Computed values

Calculations on NiRu (P4/mmm) with PBE yield a density of states within about 0.2 eV of the Fermi energy of 1.424 states/eV per atom and a mean Fermi velocity ⟨vF⟩ of 3.617 10⁵ m/s.
With PBEsol, we obtain for the lithium iron arsenide LiFeAs (P4/nmm) (+1.5% uniaxial strain along [001]) a mean transverse normal strain of -0.275 %.
With r2SCAN, we obtain for AuZr₂ intermetallic (I4/mmm) (remark: doubtful: it includes the strain energy of another functional's geometry) an enthalpy of formation of -0.5 eV/atom.
With PBE, we obtain for the strontium hafnium lead oxide Sr₂HfPbO₆ (Fm-3m) a calculated minimum vertical band gap of 2.324 eV.
Experiment gives LiBr (Fm-3m) an optical gap of 7.2 eV (lowest absorption peak). Calculations on rock-salt LiBr with HSE06 yield a calculated minimum vertical band gap of 6.352 eV.
In the lab, TaAs2 (C2/m) shows a highest zone-centre phonon of 286 cm⁻¹ (by Raman scattering, on a single crystal). Calculations on TaAs2 (C2/m) (+0.8% biaxial strain in the (010) plane) with PBEsol (remark: without LO-TO splitting) yield a highest Γ-point phonon frequency of 271 cm-1.
Calculations on CoCu intermetallic (Cmmm) (at 5 GPa) with LDA yield a net magnetic moment μ of 0.8 μB per atom.
With PBEsol, we obtain for the lanthanum scandium oxide LaScO₃ (P3m1) (on the lattice of LaYO3) a lowest zone-center optical phonon frequency (negative if imaginary) of 115.8 cm-1.
Calculations on the barium zirconium titanium oxide Ba₂ZrTiO₆ (Fm-3m) (-0.5% uniaxial strain along [111]) with PBE (remark: doubtful: the result may have an error that comes from the set-up or the analysis) yield a conduction-band effective mass of 0.65 m_e.
With PET-OMat-S (machine-learned potential), we obtain for Ru3O4 (Fd-3m) an atomic volume of 12 Å³/atom.
With AM05, we obtain for a sheet of NbTe2 an enthalpy of formation of -0.4 eV/atom.
Calculations on GaAlBN₃ (P6₃mc) with optB88-vdW yield a calculated band gap of 1.7 eV.
Calculations on GePb₃ (P-4m2) with PBE yield an atomic volume of 39 Å³/atom.
Calculations on L12 Co₃Pt with EAM (force field) yield a modulus of rigidity (Hill average) of 54.65 GPa, a VRH Young's modulus of 149.8 GPa, a c11 of 229.2 GPa, a c12 of 175.5 GPa, a c44 of 87.63 GPa and a νH of 0.371.
With r2SCAN+rVV10, we obtain for Bi₄S₃Te₃ (C2/m) an enthalpy of formation of -0.3 eV/atom.
Calculations on the tungsten titanium silicide WTiSi₂ (Pmc2₁) with r2SCAN yield a density of states within about 0.2 eV of the Fermi energy of 0.647 states/eV per atom.
With PBEsol, we obtain for the silver tin chloride Ag₂SnCl₆ (Fm-3m) a density of 4.264 g/cm3, an average nearest-neighbor distance of 2.619 Å, a lattice parameter a of 9.481 Å and a mean Ag-site bond distance (CN = 12) of 3.352 Å.
Calculations on GeSi₃O₈ (P3) (at 1.5 GPa) with HSE06@PBE yield a calculated minimum vertical band gap of 6.864 eV.
As measured, unstrained CsCl (Pm-3m) has a volume of 35.04 Å³/atom (diffraction). Calculations on alpha-CsCl (Pm-3m) (+0.5% biaxial strain in the (001) plane) with LDA yield an atomic volume of 31 Å³/atom.
With PBE, we obtain for Ta₅NbC₂N₄ (Cm) (+3% uniaxial strain along [001]) a calculated band gap of 0.0 eV.
With MACE-MPA-0 (machine-learned potential), we obtain for B₃N₂P (Imm2) (+3% shear strain between [001] and [100]) a lowest zone-center optical phonon frequency (negative if imaginary) of 278.6 cm-1.
Calculations on WMoIrO9 (P4mm) with r2SCAN+rVV10 yield a density of states within about 0.4 eV of the Fermi energy of 0.289 states/eV per atom.
With PBEsol, we obtain for PdAuAg₂ intermetallic (Pmm2) an enthalpy of formation of -0.1 eV/atom.
With PBEsol, we obtain for antiperovskite Ca₃SnO a B0 of 60 GPa.
Calculations on an isolated sheet of Ga₂TeSe (+2% biaxial strain in its plane) with HSE06 (remark: doubtful) yield an electron affinity χ of 4.1 eV.
With PBE, we obtain for the yttrium tantalum niobium oxide Y₂TaNbO₈ (C2) (+2.25% biaxial strain in the (010) plane, other dimensions held) (remark: doubtful) an energy relative to the unstrained structure of 13.70 meV per atom.
With HSE06@PBE, we obtain for Rb5Cl3Br2 (Immm) (-0.5% biaxial strain in the (001) plane) a calculated band gap of 5.7 eV.
With MS2, we obtain for an isolated sheet of molybdenum selenide MoSe₂ a lowest zone-center optical phonon frequency (negative if imaginary) of 169.7 cm-1.
Calculations on the lead barium zirconium oxide PbBaZr₂O₆ (P4/mmm) (+2% uniaxial strain along [100]) with PBEsol yield an energy relative to the unstrained structure of 4.525 meV per atom and a uniaxial stress (+ tensile, − compressive) of 5.104 GPa.
Calculations on Pt3In (Pm-3m) (on the lattice of Pt3Ag) with LDA yield an average nearest-neighbor distance of 2.771 Å and a mean In-site bond distance (CN = 12) of 2.771 Å.
Experiment gives CdAl2S4 (tetragonal, I-4) at ambient pressure a band gap of 4.2 eV (approximate). Calculations on thiogallate-type CdAl₂S₄ (at 6 GPa) with HSE06@PBE yield a calculated minimum vertical band gap of 4.221 eV.
Measurements on CoSe (P63/mmc) at ambient pressure find a volume of 15.12 Å³/atom (diffraction). With PET-OMat-S (machine-learned potential), we obtain for CoSe (P63/mmc) (at 6 GPa) an atomic volume of 14 Å³/atom.